r²SCAN gives Ta3C2Si (#194) (-1% equibiaxial strain in (0001)) a cell parameter a of 3.128 Å, a lattice parameter c of 17.97 Å, a calculated density of 12.98 g/cm3, an average nearest-neighbor distance of 2.274 Å, a shortest C nearest-neighbour distance of 2.189 Å and a maximum distance from C to its first-shell neighbors of 2.226 Å.
PET-MAD-S 1.6 (machine-learned potential) predicts that TaSi3C4 (P3m1) has a G_VRH of 135.2 GPa, a VRH Young's modulus of 333.7 GPa, a second-order elastic constant C11 of 423.4 GPa, a second-order elastic constant C12 of 102.7 GPa, a second-order elastic constant C13 of 88.63 GPa and a second-order elastic constant C33 of 480.8 GPa.
LDA predicts that Au3AsSe4 (#121) has a density of states within about 0.2 eV of the Fermi energy of 0.516 states/eV per atom.
SevenNet-l3i5 (machine-learned potential) predicts that intermetallic Fe5Co3Ni2 (#65) (-1% equibiaxial strain in (001)) has a strain energy of 1.547 meV/atom and an average in-plane stress (tensile positive) of -2.276 GPa.
rev-vdW-DF2 predicts that cuprite (Cu2O) has a bulk modulus of 119 GPa. Measurements on it find a bulk modulus of 105 GPa.
non-SCC DFTB (tight binding) predicts that 3C-SiC (#216) has a G_VRH of 186.1 GPa, a VRH Young's modulus of 425.5 GPa, an energy per atom referenced to the P63mc structure of -4.03 meV/atom, a Poisson's ratio (Hill) of 0.143, a Vickers hardness (empirical model) of 28.10 GPa and a polycrystalline longitudinal sound velocity of 11.89 km s⁻¹. When it is measured, the shear modulus is 192 GPa (zinc blende (3C, beta), quoted earlier experiment), the Young's modulus is 430 GPa (β, cubic), the Poisson's ratio is 0.19 (β), the Vickers hardness is 2550 kgf/mm² (β, ceramic, 2 kgf load, hot pressed) and the longitudinal speed of sound is 11.2 km/s (cubic).
HSE predicts that Si2N2O (#36) (-0.8% equibiaxial strain in (001)) has a theoretical smallest direct gap of 6.651 eV.
PET-OMAD-S (machine-learned potential) gives Y3Ge6N11 (#100) a formation enthalpy of -0.66 eV atom⁻¹.
rev-vdW-DF2 predicts that SnSiNSb (#156) has a volume per atom of 25.3 Å³ per atom.
PBE+D3 gives ordered AlSe0.75S0.25 (#156) (remark: doubtful: it includes the strain energy of another functional's geometry) a formation enthalpy of -0.76 eV atom⁻¹.
vdW-DF-C09 gives tantalum niobium boride (TaNb2B2) (#127) a theoretical Eg of 0.00 eV.
GGA-PBE gives Nd2O2Se (#164) a cell parameter a of 3.993 Å, a lattice parameter c of 6.999 Å, a calculated density of 6.864 g/cm3, an average nearest-neighbor distance of 2.478 Å, a shortest O nearest-neighbour distance of 2.329 Å and a maximum distance from O to its first-shell neighbors of 2.382 Å. Experimentally, it has a = 3.975, c = 6.985 Å (diffraction).
GGA-PBEsol predicts that scandium ruthenium carbide (Sc3RuC4) (#71) (remark: doubtful: it includes the strain energy of another functional's geometry) has a formation enthalpy of -0.54 eV atom⁻¹.
PET-MAD-S 1.6 (machine-learned potential) gives Zr3CN (R-3) (+1.6% uniaxial strain along [0001]) a strain energy of 2.997 meV/atom and a uniaxial stress (+ tensile, − compressive) of 4.075 GPa.
GGA-PBE predicts that marcasite-type FeSe2 (#58) has a theoretical smallest direct gap of 0.807 eV.
GGA-PBEsol predicts that TaVN2 (P3m1) (-3% uniaxial strain along [0001], other dimensions held) has a density of states within about 0.4 eV of the Fermi energy of 0.518 states/eV per atom and a uniaxial stress (+ tensile, − compressive) of -23.83 GPa.